Simulation summary

| Formula | Symmetry | Case | Theory | Remark | Result | experiment |
|---|---|---|---|---|---|---|
| orthorhombic InAgS2 | - | - | RS-DDH | - | computed smallest direct gap 1.460 eV; median energy of the optical transitions 6.275 eV | band gap = 1.98 eV (300 K, polarized electroreflectance) |
| monoclinic PbHgAg2S2Te2 | C2, monoclinic | -2% uniaxial strain along [010] | hybrid DFT (HSE06) | doubtful | computed band gap 0.25 eV | - |
| HgPbSe | P4/nmm | - | DFT-PBEsol | - | density 9.811 g/cm³; mean distance to the nearest neighbour 2.928 Å; lattice constant a 4.278 Å; mean distance from the Pb site to its 6 nearest neighbours 3.036 Å | - |
| MoW3S7Te | P3m1 | - | r2SCAN+D3(BJ) | - | volume 18.8 Å³/atom | - |
| trigonal InCu6La2 | P-3m1, trigonal | - | DFT (r2SCAN) | - | energy of formation -0.17 eV/atom | - |
| Ta8Si | I4/mmm | - | DFT (r2SCAN) | - | density of states within about 0.2 eV of the Fermi level 0.786 states/eV per atom | - |
| cubic In2PdRh | Fm-3m, cubic | - | LDA (VWN) | - | computed band gap 0.00 eV | - |
| monoclinic PdSeBr | C2/m, monoclinic | - | MS2 | - | hole mass (harmonic mean over directions) 1.556 m_e | - |